Simulation summary

Task: estimate the an optimally tuned hybrid (PBE-based) result for InSn2I4Cl (Fmm2).
Answer: tuned fraction of short-range exact exchange 35.6 % and WF spread Ω for the orbital used to tune the hybrid 3.03 Å²

Q: What does r2SCAN+rVV10 give for InTiCl$_{3}$ (Pnma, orthorhombic)?
A: The computed direct gap E$_{g}$^dir is 0.88 eV.

Q: What does r²SCAN give for Pd2Au7In3 (P4/mmm)?
A: The E$_{f}$ is -0.25 eV atom⁻¹.

Task: estimate the r2SCAN+rVV10 result for PbBiO$_{2}$I (Pnma, orthorhombic).
Answer: volume 22.3 Å3/atom

Q: What does r²SCAN give for MgI$_{2}$O$_{8}$ (C2/c, monoclinic)?
A: The E$_{f}$ is -0.62 eV atom⁻¹.

Q: What does r²SCAN give for Li$_{2}$Mg(CO$_{3}$)$_{2}$ (P-1, triclinic)?
A: The total magnetic moment per atom is 0.00 μB/atom.

Task: estimate the r²SCAN result for KSc$_{2}$F$_{7}$ (I4/mmm, tetragonal).
Answer: E$_{f}$ -3.98 eV atom⁻¹

Task: estimate the r²SCAN result for TiTaO$_{4}$ (P2/c, monoclinic).
Answer: volume 11.2 Å3/atom

Task: estimate the GGA-PBE result for Li$_{5}$Lu$_{2}$B$_{2}$ (P-6m2, hexagonal).
Answer: volume 19.0 Å3/atom

Q: What does GGA-PBE give for Sc5Ti3C2 (P-3m1)?
A: The E$_{f}$ is -0.34 eV atom⁻¹.

Q: What does r²SCAN give for Cu$_{2}$GeSe$_{3}$ (R3, rhombohedral)?
A: The D$_{calc}$ is 5.54 g/cm³, the E$_{compound}$ − E$_{competing}$ phases is 97 meV per atom, the atomisation energy per atom is 3.42 eV atom⁻¹ and the total DOS at the Fermi energy is 0.55 per eV per atom.
In experiments on Cu2GeSe3 (tetragonal), the density is 5.57 g/cm³ (directly measured).

Task: estimate the GGA-PBE result for LaBiCu2S4 (P21).
Answer: total magnetic moment per atom 0.00 μB/atom

Task: estimate the r2SCAN+U result for MnSbO$_{4}$ (P2$_{1}$/c, monoclinic).
Answer: computed E$_{g}$ 0.55 eV

Q: What does HSE06 give for Y$_{2}$O$_{3}$ (R-3c, rhombohedral)?
A: The computed E$_{g}$ is 6.05 eV.
Experimentally, Y2O3 (Ia-3) has a band gap of 5.5 eV.

Q: What does r2SCAN+U give for Na2VBr2Cl2 (Cmmm)?
A: The volume is 25.4 Å3/atom.

Task: estimate the GGA-PBE result for Fe(SO$_{4}$)F (C2/c, monoclinic).
Answer: volume 12.6 Å3/atom

Q: What does GGA-PBE give for Mg$_{2}$CoNi$_{3}$ (P6$_{3}$/mmc, hexagonal)?
A: The highest magnetic moment on any atom is 1.29 μ_B, the net magnetization is 0.29 T, the abs(P(E$_{F}$)) is 34 % and the energy change from FM to the most stable non-FM ordering is 20 meV per magnetic atom.

Q: What does r²SCAN give for Li2HgO2 (R-3m)?
A: The E$_{f}$ is -1.43 eV atom⁻¹.

Q: What does r2SCAN+rVV10 give for AgCoP$_{2}$Se$_{6}$ (P-31c, trigonal)?
A: The volume is 22.6 Å3/atom.

Q: What does r2SCAN+rVV10 give for Tl$_{2}$Hg$_{3}$S$_{4}$ (P3m1, trigonal)?
A: The total magnetic moment per atom is 0.00 μB/atom.

Q: What does r2SCANh give for La$_{2}$Ac$_{2}$N$_{2}$Te$_{3}$ (C2/m, monoclinic)?
A: The E$_{f}$ is -1.94 eV atom⁻¹.

Q: What does DD-r2SCANH give for ScAlO$_{3}$ perovskite (Pnma, orthorhombic)?
A: The computed E$_{g}$ is 7.66 eV.

Task: estimate the r²SCAN result for Rh$_{2}$TaGa (Fm-3m, cubic).
Answer: ε$_{d}$ of occupied Rh states -3.63 eV

Task: estimate the r²SCAN result for LuTaN$_{3}$ (Pbam, orthorhombic).
Answer: D$_{calc}$ 10.41 g/cm³, E$_{compound}$ − E$_{competing}$ phases 125 meV per atom and atomisation energy per atom 6.72 eV atom⁻¹

Task: estimate the r²SCAN result for Li$_{3}$Cu$_{5}$GaGe$_{3}$ (Imm2, orthorhombic).
Answer: E$_{f}$ -0.11 eV atom⁻¹

Q: What does HSEsol give for Cs$_{2}$SnF$_{6}$ (P-62m, hexagonal)?
A: The E$_{f}$ is -2.65 eV atom⁻¹.

Task: estimate the r²SCAN result for Fe6PtGa (Fm-3m).
Answer: highest magnetic moment on any atom 2.92 μ_B, net magnetization 1.95 T, abs(P(E$_{F}$)) 58 % and energy change from FM to the most stable non-FM ordering 150 meV per magnetic atom

Task: estimate the r²SCAN result for cubic YSn$_{3}$.
Answer: E$_{f}$ -0.40 eV atom⁻¹
As measured, YSn3 (Pm-3m) has a formation enthalpy of -209.2 kJ/mol (calorimetry).

Q: What does the free ion's multiplets give for SmMgSn$_{2}$ (P4/mmm, tetragonal)?
A: The μ$_{eff}$ (free f ion, 300 K) is 1.6 μ_B.

Q: What does r²SCAN give for Sc$_{2}$ZrS$_{5}$ (C2/m, monoclinic)?
A: The elastic shear modulus is 33 GPa and the elastic modulus is 81 GPa.

Task: estimate the HSE06 result for NbReO6 (P21/m).
Answer: computed direct gap E$_{g}$^dir 2.48 eV

Q: What does r2SCAN+U give for MnAgK2Br6 (#14)?
A: The D$_{calc}$ is 4.06 g/cm³ and the total DOS at the Fermi energy is 0.173 per eV per atom.